With DFT-r2SCAN, we obtain for TlGd4Al3Ta2O16 in P2_1/c, #14 a formation energy per atom of -3.33 eV/atom.
With DFT-r2SCAN, we obtain for yttrium carbodiimide in R-3c, #167 a formation energy per atom of -0.93 eV/atom.
With DFT-r2SCAN, we obtain for CaScMg7Sn in P4/nmm, #129 a formation energy per atom of -0.12 eV/atom.
With r2SCAN+rVV10, we obtain for Nd3Cu3Sb4 in R3m, #160 a formation energy per atom of -0.78 eV/atom.
With r2SCAN+U, we obtain for Rh2Th2O7 in Fd-3m, #227 a formation energy per atom of -2.61 eV/atom.
Calculations on CaBi7Cu7TcO8Se8 in Pm, #6 with DFT-r2SCAN yield a formation energy per atom of -0.82 eV/atom.
Calculations on Cs7SiAs7S15 in P1, #1 with r2SCAN+rVV10 yield a formation energy per atom of -0.79 eV/atom.
With DFT-r2SCAN, we obtain for Ni3Pd2Ga10 in R-3m, #166 a formation energy per atom of -0.36 eV/atom.
Experimentally, Cu(NO3)2 (phase not stated) has a formation enthalpy of -303 kJ/mol, or -0.349 eV/atom (298 K). Calculations on copper nitrate in Cmc2_1, #36 with r2SCAN+U+rVV10 yield a formation energy per atom of -0.45 eV/atom.
Calculations on Mg8TiHg6Zn in Pmm2, #25 with DFT-r2SCAN yield a formation energy per atom of -0.15 eV/atom.
With DFT-r2SCAN, we obtain for Zr3NiSi3 in C2/m a formation energy per atom of -0.97 eV/atom.
Calculations on CsPd2As2 in Pnma, #62 with DFT-r2SCAN yield a formation energy per atom of -0.47 eV/atom.
With r2SCAN+rVV10, we obtain for Ca3Mg2Ru2Si2 in I4/mmm, #139 a formation energy per atom of -0.47 eV/atom.
Experiment gives ScB2 (P6/mmm) a formation enthalpy of -307 kJ/mol (298 K, solute-solvent drop calorimetry). With DFT-r2SCAN, we obtain for AlB2-type ScB2 in P6/mmm a formation energy per atom of -0.91 eV/atom.
With optB86b-vdW, we obtain for WAs2Te2 in P3m1, #156 a formation energy per atom of -0.01 eV/atom.
Calculations on CsTa3O6 in P63/mcm with DFT-r2SCAN yield a formation energy per atom of -2.63 eV/atom.
Calculations on CdAl3SnAs5 in P1 with r2SCAN+rVV10 yield a formation energy per atom of -0.43 eV/atom.
Calculations on Ga7Ti8SbO28 in P1, #1 with DFT-HSE06 yield a formation energy per atom of -2.51 eV/atom.
With HSEsol, we obtain for Ba24Sb7H(BO3)8 in Cm a formation energy per atom of -2.42 eV/atom.
With r2SCAN+rVV10, we obtain for Zn4S3Cl2 in Cmc2_1, #36 a formation energy per atom of -1.05 eV/atom.
Calculations on ScZr2N3 in P6_3mc, #186 with DFT-r2SCAN yield a formation energy per atom of -2.05 eV/atom.
With DFT-r2SCAN, we obtain for Ca2C3H3IBr3 in P-3, #147 a formation energy per atom of -1.15 eV/atom.
Calculations on Ag12Ir11SbS24 in P-3m1 with r2SCANh yield a formation energy per atom of -0.41 eV/atom.
Calculations on CsSc20S22 in Pmm2, #25 with r2SCAN+rVV10 yield a formation energy per atom of -2.15 eV/atom.